| Compound | Space group | Case | observed | Functional | Remark | Result |
|---|---|---|---|---|---|---|
| (012) Al8SiO14 surface | Pmc21 | - | - | r²SCAN+rVV10 | may be polar | surface energy 1.73 J/m^2 |
| Ta3Pd2 | R-3m | - | - | r²SCAN+rVV10 | - | E_f -0.05 eV per atom |
| (201) TmRhO3 surface | Pnma | - | - | r²SCAN+rVV10 | - | surface energy 2.27 J/m^2 |
| GdTiO3 | Pnma | - | - | r²SCAN+U | - | E_f -3.55 eV per atom |
| CoSbTe | P2/m | - | - | r²SCAN+rVV10 | - | largest local moment 0.54 μ_B; saturation magnetic polarisation J_s 0.04 T; unsigned degree of spin polarisation at E_F 48 %; energy change from FM to the most stable non-FM ordering 11 meV per magnetic atom |
| La5GaSn2 | I4/mcm | - | - | r2SCAN | - | magnetic moment 0.34 Bohr magnetons per atom |
| CsAg3Se2 | C2/m | - | volume 26.02 Å³/atom (diffraction) | r²SCANh | - | cell volume per atom 26.5 Å^3/atom |
| (210) SrIn2As2 surface | P2/m | - | - | r2SCAN | - | surface energy 0.47 J/m^2 |
| Sc2Rh3Zn | P-3m1 | - | - | r2SCAN | - | cell volume per atom 15.3 Å^3/atom |
| CaZr2Ir2 | I4/mmm | - | - | r2SCAN | - | E_f -0.61 eV per atom |
| RbAlS3 | Cc | - | - | r2SCAN | - | DOS effective mass of electrons m_de 3.32 m0; valence-band DOS effective mass 2.10 m0; closest approach in energy of the next band to the lowest conduction band in the vicinity of the CBM 0.04 eV; smallest principal value of the conduction-band effective mass tensor 1.62 m0; maximum directional electron effective mass 3.02 m0; energy separation between the CBM and the opposite-spin conduction band edge 0.00 eV |
| AlSiCN | Pmn21 | - | - | r2SCAN | - | B_0 218 GPa |
| Na8Cd | I4/mmm | - | - | r²SCAN+rVV10 | - | E_f 0.00 eV per atom |
| BaCdO2 | Pnma | - | volume 16.86 Å³/atom (diffraction) | r²SCAN+rVV10 | - | cell volume per atom 16.7 Å^3/atom |
| Ca2Hf3O8 | C2/m | (100) surface | - | r2SCAN | - | surface energy 0.83 J/m^2 |
| chalcopyrite AgGaS2 | I-42d | - | - | derived from AMSET without the carriers' screening of phonons (r²SCAN's bands fitted to HSE06's, with spin-orbit coupling), and from the phonons' Boltzmann equation (r²SCAN+rVV10) | - | peak n-type ZT at 600 K with the lattice thermal conductivity scaled from 300 K 0.454 |
| Zr2Ni2Cu | Immm | - | - | r2SCAN | - | E_f -0.35 eV per atom |
| tiemannite (HgSe) | - | - | - | r²SCAN+rVV10 | - | light transmittance τ_v of a layer of thickness 10 nm under daylight illumination 43 %; Q_LSP (−ε′/ε″) at 633 nm 0.00; reflectance (633 nm) 32 %; difference in %R between polarizations (λ = 633 nm) 0 points; redness minus yellowness (a* − b*) -8.1 |
| CdBe3S4 | R3m | - | - | r2SCAN | - | lattice contribution to the thermal conductivity along a at 300 K (Boltzmann transport, r2SCAN functional) 20.20 W m-1 K-1; κ_L along b at 300 K (r2SCAN, phonon BTE) 20.20 W m-1 K-1; c-axis lattice thermal conductivity at 300 K from the Boltzmann transport equation with r2SCAN 8.47 W m-1 K-1; cutoff MFP giving half of the total lattice thermal conductivity at 300 K by the BTE with the r2SCAN meta-GGA 28.9 nm; isotropic average of the lattice thermal conductivity tensor at 300 K without isotopic disorder (phonon Boltzmann equation, r2SCAN meta-GGA) 16.84 W m-1 K-1; r2SCAN BTE 4ph share of heat-carrying phonon scattering at T = 300 K 9.8 % |
| CaMnC | P42/nnm | - | - | r2SCAN | - | rigidity modulus 45 GPa; elastic modulus (E) 112 GPa |
| MgTc | Pm-3m | - | - | r²SCAN+rVV10 | - | density ρ 6.20 g/cm^3; formation energy ΔE_cp relative to the most competing phases 530 meV/atom; cohesive energy 3.71 eV per atom; D(E_F) 0.65 per eV per atom |
| Sr3MgSi2O8 | C2/c | - | Sr3MgSi2O8 (P21/c): formation enthalpy -3.28 eV/atom (298 K) | r2SCAN | - | E_f -3.26 eV per atom |
| BaYbCo4O7 | Cc | - | - | r²SCAN+U+rVV10 | - | largest local moment 2.76 μ_B; saturation magnetic polarisation J_s 0.14 T |
| RbMo3Br7 | Cc | - | - | r²SCAN+U+rVV10 | - | density ρ 4.54 g/cm^3; formation energy ΔE_cp relative to the most competing phases 262 meV/atom |